We ran r2SCAN+rVV10 on BaCaGeO4 in Pnma and found that its volume is 17 Å³ per atom. We ran r2SCAN on alpha-Si3N4 in P31c and found that its volume is 10 Å³ per atom. Measurements on it find a volume of 10.49 Å³/atom (diffraction).